Computed values

| Compound | Symmetry | System | Theory | Result | measured |
|---|---|---|---|---|---|
| orthorhombic ZnP2 | No. 33 | - | r2SCAN meta-GGA | onset of the high-absorption region (α ≥ 10/μm) 2.602 eV; reflectance R at λ = 589 nm 31.67 %; refractive index n (λ = 589 nm) 3.573; extinction coefficient at 589 nm 0.047; refractive index n (λ = 193 nm) 1.969; extinction coefficient at 193 nm 2.676 | ZnP2 (P41212): refractive index = 3.28 (single crystal, at 632.8 nm, in the basal plane, 293 K) |
| rhombohedral Sr3TaNbO8 | No. 160 | - | DFT (PBEsol) | onset of the high-absorption region (α ≥ 10/μm) 5.170 eV; reflectance R at λ = 589 nm 12.42 %; refractive index n (λ = 589 nm) 2.089; extinction coefficient at 589 nm 0.000; refractive index n (λ = 193 nm) 2.420 | - |
| rhombohedral BaRa2Al3Si3H3 | No. 146 | - | SCAN | onset of the high-absorption region (α ≥ 10/μm) 1.536 eV; reflectance R at λ = 589 nm 43.00 %; refractive index n (λ = 589 nm) 4.443; extinction coefficient at 589 nm 1.246; refractive index n (λ = 193 nm) 0.914; extinction coefficient at 193 nm 1.750 | - |
| monoclinic La3AuO6 | No. 10 | - | DFT (PBEsol) | onset of the high-absorption region (α ≥ 10/μm) 3.454 eV; reflectance R at λ = 589 nm 19.50 %; refractive index n (λ = 589 nm) 2.582; extinction coefficient at 589 nm 0.021; refractive index n (λ = 193 nm) 2.229; extinction coefficient at 193 nm 1.287 | - |
| monoclinic CsAsF4 | No. 5 | - | HSE06 hybrid DFT | onset of the high-absorption region (α ≥ 10/μm) 6.531 eV; reflectance R at λ = 589 nm 3.953 %; refractive index n (λ = 589 nm) 1.496; extinction coefficient at 589 nm 0.000; refractive index n (λ = 193 nm) 1.809; extinction coefficient at 193 nm 0.099 | - |
| triclinic Cu2ZnGeS2Te2 | No. 1 | - | DFT (PBEsol) | onset of the high-absorption region (α ≥ 10/μm) 1.034 eV; reflectance R at λ = 589 nm 31.47 %; refractive index n (λ = 589 nm) 3.318; extinction coefficient at 589 nm 0.850; refractive index n (λ = 193 nm) 1.769; extinction coefficient at 193 nm 2.150 | - |
| tetragonal NaGaO2 | No. 122 | Li_{Na}, substituted fraction x = 1/8 | DFT (PBEsol) | onset of the high-absorption region (α ≥ 10/μm) 3.926 eV; reflectance R at λ = 589 nm 9.399 %; refractive index n (λ = 589 nm) 1.884; extinction coefficient at 589 nm 0.000; refractive index n (λ = 193 nm) 1.631; extinction coefficient at 193 nm 0.460 | - |
| wolframite-type ScTaO4 | - | - | HSE06 hybrid DFT | onset of the high-absorption region (α ≥ 10/μm) 6.097 eV; reflectance R at λ = 589 nm 12.02 %; refractive index n (λ = 589 nm) 2.061; extinction coefficient at 589 nm 0.000; refractive index n (λ = 193 nm) 3.092; extinction coefficient at 193 nm 0.599 | - |
| K2TlAgH4 | Imm2 | - | r2SCAN meta-GGA | onset of the high-absorption region (α ≥ 10/μm) 2.429 eV; reflectance R at λ = 589 nm 26.97 %; refractive index n (λ = 589 nm) 3.161; extinction coefficient at 589 nm 0.004; refractive index n (λ = 193 nm) 1.296; extinction coefficient at 193 nm 1.037 | - |
| Cs3RbRhO4 | Cm | - | M06-SX | onset of the high-absorption region (α ≥ 10/μm) 3.830 eV; reflectance R at λ = 589 nm 10.80 %; refractive index n (λ = 589 nm) 1.979; extinction coefficient at 589 nm 0.000; refractive index n (λ = 193 nm) 1.982; extinction coefficient at 193 nm 0.274 | - |
| monoclinic Na10CuAgAs4 | No. 10 | - | r2SCAN meta-GGA | onset of the high-absorption region (α ≥ 10/μm) 1.896 eV; reflectance R at λ = 589 nm 33.77 %; refractive index n (λ = 589 nm) 3.548; extinction coefficient at 589 nm 0.864; refractive index n (λ = 193 nm) 0.941; extinction coefficient at 193 nm 1.760 | - |
| NaLiTi2Ir2Sn2 | P-4m2 | - | r2SCAN meta-GGA | onset of the high-absorption region (α ≥ 10/μm) 1.708 eV; reflectance R at λ = 589 nm 57.34 %; refractive index n (λ = 589 nm) 6.050; extinction coefficient at 589 nm 2.649; refractive index n (λ = 193 nm) 1.833; extinction coefficient at 193 nm 2.196 | - |
| cubic Ba3SiO5 | No. 215 | - | HSE06 hybrid DFT | onset of the high-absorption region (α ≥ 10/μm) 6.477 eV; reflectance R at λ = 589 nm 7.761 %; refractive index n (λ = 589 nm) 1.772; extinction coefficient at 589 nm 0.000; refractive index n (λ = 193 nm) 2.166; extinction coefficient at 193 nm 0.143 | - |
| Al2Ga4AsP5 | P1 | - | B1WC | onset of the high-absorption region (α ≥ 10/μm) 3.467 eV; reflectance R at λ = 589 nm 26.71 %; refractive index n (λ = 589 nm) 3.139; extinction coefficient at 589 nm 0.000; refractive index n (λ = 193 nm) 2.073; extinction coefficient at 193 nm 3.115 | - |
| monoclinic SnPb5S3Te2Se | No. 8 | - | DFT (PBEsol) | onset of the high-absorption region (α ≥ 10/μm) 1.088 eV; reflectance R at λ = 589 nm 61.05 %; refractive index n (λ = 589 nm) 5.508; extinction coefficient at 589 nm 3.770; refractive index n (λ = 193 nm) 1.100; extinction coefficient at 193 nm 1.589 | - |
| orthorhombic Sc2InF7 | No. 65 | - | r2SCAN meta-GGA | onset of the high-absorption region (α ≥ 10/μm) 4.696 eV; reflectance R at λ = 589 nm 7.307 %; refractive index n (λ = 589 nm) 1.741; extinction coefficient at 589 nm 0.000; refractive index n (λ = 193 nm) 1.504; extinction coefficient at 193 nm 0.880 | - |